DFT results

According to HSE06+D3(BJ), C16H14IN3Se2 (space group P1) (remark: doubtful: it includes the strain energy of another functional's geometry) has an energy of formation of 0.1 eV/atom.
According to DFT (PBEsol), HgMg$_{3}$S$_{4}$ (space group R3m, #160) has a density of 3.585 g/cm³, a mean distance to the nearest neighbour of 2.458 Å, a lattice constant a of 4.046 Å, a lattice constant c of 39.37 Å and a mean distance from the Mg site to its 4 nearest neighbours of 2.455 Å.
At the DFT (PBEsol) level, NbB2 (space group R-3m) shows an energy of formation of -0.7 eV/atom. In the lab, NbB2 (P6/mmm) shows a formation enthalpy of -255.9 kJ/mol, or -0.8841 eV/atom (298 K, fluorine bomb calorimetry).
According to r2SCAN meta-GGA, IrLa4SeS2 (space group P2/m, #10) (+2.4% uniaxial deformation along [001], cell otherwise fixed) has a mean distance to the nearest neighbour of 2.936 Å, a shortest distance from La to its first shell of neighbours of 2.850 Å and a longest distance from La to its first shell of neighbours of 3.143 Å.
According to r2SCAN meta-GGA, ZnS (space group P6$_{3}$mc, #186) (uniaxial strain ∥ [1-100]: +0.75%) has an energy relative to the unstrained cell of 0.359 meV/atom and a uniaxial stress, positive in tension of 0.848 GPa.
At the HSE06 hybrid DFT level, Pb4SSeTe2 (space group Imma) ([010], [001] shear strain component = +1.5%) shows a computed smallest direct gap of 0.946 eV.
According to AM05, Mg3Zn3Se4Te2 (space group P3m1) (on the lattice of Mg3Cd3Se4Te2) has a mean electron mass of 0.12 m_e.
According to PET-MAD-S 1.6 (machine-learned potential), CuAlSeS (space group P-4, #81) has a volume of 20 Å³/atom.